Simulation summary

Cd3SSeTe in Cc / PBEsol / formation energy -0.51 eV/atom
PtPd8Zn2 in C2/m, (1 0 0) slab, 13.4 Å film / SevenNet-0 (machine-learned potential) / surface energy 1.54 J/m2
Ba2CuGe2O7 in P-421m, (100) surface, 8.5 Å film / HISS / magnetic moment 0.08 μB/atom
CaPdCuGa2 in I-4m2 / LDA / lowest optical phonon at the zone centre (negative if imaginary) 70.43 cm⁻¹
SrMnTeO6 in P312, (11-20) slab, 7.6 Å film / HSE06 / surface energy 1.26 J/m2
Al2GeTe in I-42d, (1 1 0) slab, 14.8 Å film / MS-PBEl / ionization potential 4.88 eV
LaAuAs in P63/mmc, Ag substituting for Au, 1 in 8 / PBEsol / density of states within about 0.4 eV of the Fermi level 0.664 states/eV per atom
Sc3GeTe2 in C2/c, (0 1 0) slab, 12.0 Å film / SOGGA (remark: doubtful: it includes the strain energy of another functional's geometry) / surface energy 1.46 J/m2
spinel Si3N4, Rh(Si) (4-fold site), 16.7% Rh / PBEsol+DMFT / largest lasting moment of a d shell in the paramagnet 0.281 μB / largest instantaneous moment of a d shell 1.377 μB
ordered In0.4Ga0.4Al0.2N in C2, (1 0 0) slab, 3.7 Å film / MS1 / electron affinity 3.76 eV
L12 CrPt3 in Pm-3m / r2SCAN / magnetic moment 0.72 μB/atom [expt.: saturation moment per atom = 0.63 μB (spontaneous magnetization)]
ordered Sr0.5Ca1.5AuZn3 in Pm / PBEsol (remark: doubtful: the cells may differ in a second way, such as a distortion that only some of them made, so their differences needn't come from the stated change) / energy of mixing from Ca2AuZn3 and Sr2AuZn3 in the Cm structure 3.676 meV/atom
Y5InAl4 in P4/mmm, neutral Y vacancy (site 1 of 3), 40-atom cell, from the pure elements / LDA (remark: doubtful: it includes the strain energy of another functional's geometry) / formation energy 2.36 eV
Mg2SnZnO4 in Pm / r2SCAN / lattice constant a 5.464 Å / lattice constant b 3.332 Å / lattice constant c 5.924 Å
SrMnCr2O8 in P-3, W(Cr), 1 in 6 / PBEsol+DMFT (remark: not the ground state) / largest lasting moment of a d shell in the paramagnet 4.667 μB / largest instantaneous moment of a d shell 4.705 μB
Ba2TiRuO6 in I4/mmm, Ti(Ba)^{×}, 30-atom cell / HSE06 / net spin moment of the cell 4 μB / largest spin moment on one atom 1.189 μB
MgSc3Ru2 in P4/mmm, (1 1 0) slab, 6.8 Å film / r2SCAN / work function 3.91 eV
Sc4RhPd2Ga in R-3m, (10-10) slab, 6.7 Å film / r²SCAN+SOC / work function 3.44 eV
HgGaAlS3Se in P1, Sb(Hg), 1 in 5 / PBEsol / net spin moment of the cell 1 μB / largest spin moment on one atom 0.259 μB
Ag2RuBr6, neutral Ag vacancy in a sheet, 36-atom cell, from the pure elements / PBEsol / formation energy 0.65 eV
PtPdAgGa in P4mm, Zn(Pt), 25% Zn / r2SCAN / density of states within about 0.4 eV of the Fermi level 0.309 states/eV per atom
MnCo2Ga3 in P4/mmm, (1 1 0) slab, 5.9 Å film / HSEsol / computed band gap 0.00 eV
La3RhNi2Sn3 in P-62m, (10-10) slab, 6.4 Å film / BEEF-vdW / work function 2.85 eV
LiNiSO4F in P-1 / MS-B86bl / largest spin moment on one atom 1.724 μB